We ran RPA@PBEsol on Co2FeAl (Fm-3m) (remark: doubtful: it includes the strain energy of another functional's geometry) and found that its ΔE_f is -0.3 eV per atom. When Co2FeAl (alloy, Pm-3m) is measured, the formation enthalpy is -90 kJ/mol (298 K, high-temperature direct synthesis calorimetry).
When Sc3RuGa3Ge2 (P-62m) is calculated with MACE-MPA-0 (machine-learned potential), the ΔE_f is -0.7 eV per atom.